Calculated properties

KBr in No. 221 by rSCAN → calculated E_gap 4.75 eV; vs measured: KBr (Fm-3m): band gap = 7.6 eV
SnPtS4 in No. 10 by PBE+D3(BJ) → calculated E_gap 0.70 eV
Ga3AlAs4 in No. 8, +4.5% strain along [001], no Poisson relaxation by HSE06@PBE → calculated E_gap 0.99 eV; vs measured: Ga0.75Al0.25As (alloy, F-43m): band gap = 1.81 eV (film, 300 K, direct, reflectivity)
MgO in No. 225 by GW (G0W0 from PBEsol) → calculated E_gap 7.37 eV; vs measured: band gap = 7.77 eV
In2BP2As in Imm2 by GW (G0W0 from PBEsol) → calculated E_gap 0.80 eV
CaCuO2 in No. 123 by SCAN → calculated E_gap 0.00 eV; vs measured: band gap = 1.5 eV
half-Heusler DyPdBi by PBEsol (remark: not the ground state) → calculated E_gap 0.00 eV
CdSnO2 in P4mm by HSE06@PBE → calculated E_gap 1.12 eV
half-Heusler ZrNiSn in F-43m, +2% biaxial strain in the (001) plane by GW (G0W0 from PBE) → calculated E_gap 0.87 eV; vs measured: unstrained ZrNiSn (half-Heusler, F-43m): band gap = 0.45 eV (single crystal, optical reflectivity with Kramers-Kronig analysis)
kesterite Cu2ZnSnSe4, -2.25% strain applied along the [001] axis by PBE → calculated E_gap 0.00 eV; vs measured: unstrained Cu2ZnSnSe4 (kesterite, I-4): band gap = 1.05 eV (direct, at zone centre, diffuse reflectance and transmission)
RuCo4Si10 in No. 12 by PBEsol → calculated E_gap 0.00 eV
BiVSe4 in No. 65, using the BiNbSe4 cell parameters by PBEsol → calculated E_gap 0.00 eV
KScHf2O6 in No. 38 by r2SCAN0 → calculated E_gap 6.27 eV
Sc4InN5 in No. 166, +2.4% equibiaxial strain in (0001), other strain components zero by PBE → calculated E_gap 0.55 eV
HgZnSSe in R3m, +1.5% biaxial strain in the (0001) plane by HSE06@PBE → calculated E_gap 1.17 eV
AgAl3 in C2/m, +0.8% biaxial strain in the (001) plane by LDA → calculated E_gap 0.00 eV